* Mg3P2 (space group Ia-3): PBEsol formation energy -0.7 eV atom⁻¹ [experiment: formation enthalpy = -464.42 kJ/mol (298 K)]
* LaLuO3 (space group P3m1): WC (remark: doubtful: it includes the strain energy of another functional's geometry) formation energy -3.5 eV atom⁻¹
* rock-salt TiN: SevenNet-l3i5 (machine-learned potential) formation energy -1.8 eV atom⁻¹ [experiment: formation enthalpy = -338.1 kJ/mol (298 K)]
* HfZr2AlN4 (space group Pmm2): MS2 (remark: doubtful: it includes the strain energy of another functional's geometry) formation energy -1.6 eV atom⁻¹
* PbFe<sub>2</sub>ZrO<sub>6</sub> (space group R3): PBE formation energy -1.8 eV atom⁻¹
* NbWO5 (space group I4mm): PBE (remark: doubtful: it includes the strain energy of another functional's geometry) formation energy -2.2 eV atom⁻¹
* HfZrNb<sub>2</sub>O<sub>8</sub> (space group Amm2): SCAN (remark: doubtful: it includes the strain energy of another functional's geometry) formation energy -3.2 eV atom⁻¹
* AlInN<sub>2</sub> (space group Pm), Pm order with 44% unlike pairs: PBEsol formation energy -0.5 eV atom⁻¹
* FeSi-type RuSi (space group P213): PBEsol (remark: doubtful: it includes the strain energy of another functional's geometry) formation energy -0.7 eV atom⁻¹ [experiment: RuSi (phase not stated): formation enthalpy = -84.5 kJ/mol (298 K)]
* AuInSe2 (space group P3m1): PBE formation energy -0.3 eV atom⁻¹
* RbTe<sub>2</sub>Se<sub>6</sub> (space group R-3m): LDA formation energy 0.0 eV atom⁻¹
* monoclinic BiNbTe4 (space group P21/m): vdW-DF-C09 formation energy -0.2 eV atom⁻¹